When C5H4BrClCuN in P21/c is calculated with HSE06, the theoretical minimum direct band gap is 3.02 eV and the theoretical band gap with SOC is 2.74 eV.

We ran r2SCAN on AgCrHfSe4 in Imma and found that its shear modulus G is 22.0 GPa, its Young's modulus is 59.6 GPa, its lateral contraction ratio ν is 0.36, its ρ is 6.58 g/cm^3, its K is 68.7 GPa and its universal anisotropy index A^U is 0.68.

We ran r2SCAN on Sc4Fe3In16 in P4/mmm and found that its avg. Bader charge (Sc) is 1.41 e, its avg. Bader charge (Fe) is -0.12 e and its avg. Bader charge (In) is -0.33 e.

When cubic PbHfO3 is calculated with r2SCAN, the cell volume per atom is 14.1 Å³ per atom. Measurements on PbHfO3 (Pbam) find a volume of 13.97 Å³/atom (diffraction).

When Bi4Al7CrO18 in P2 is calculated with r²SCAN+U, the hole effective mass at 15° from the normal to the ab plane is 4.5 m0, the effective mass of holes in the b direction is 12 m0 and the effective mass of holes at 15° to the a-axis is 14 m0.

When Sr3Ti2TaO9 in P-3m1 is calculated with r²SCAN+U, the theoretical band gap with SOC is 0.00 eV.

When Ca2Ni3IrAs4 in P-4m2 is calculated with r2SCAN, the bulk resistivity times mean free path along the axis where the product is largest is 21.9 ×10⁻¹⁶ Ω m² and the transport spin polarization is -1 %.

We ran r²SCAN+rVV10 on C6H18N4O4 in P21/c and found that its elastic constant C46 is -2.6 GPa.

When YSc2Cu9 in R-3m is calculated with r2SCAN, the plasma frequency is 4.45 eV, the root-mean-square Fermi velocity is 4.27 ×10⁵ m/s, the λ × ρ_0 is 11.2 ×10⁻¹⁶ Ω m², the plasma frequency along the direction where it is lowest is 4.43 eV, the maximum Drude plasma frequency is 4.50 eV and the resistivity × MFP along the best axis is 10.8 ×10⁻¹⁶ Ω m².

We ran r2SCAN on AgNbF6 in R-3 and found that its elastic constant C15 is -4.5 GPa.

When Bi2TeS2 in R-3m is calculated with r²SCAN+rVV10, the electron effective mass is 0.21 m0.

We ran r2SCAN on Hf2CoRh in P4/mmm and found that its bulk resistivity times mean free path along the axis where the product is largest is 12.9 ×10⁻¹⁶ Ω m² and its transport spin polarization is 30 %.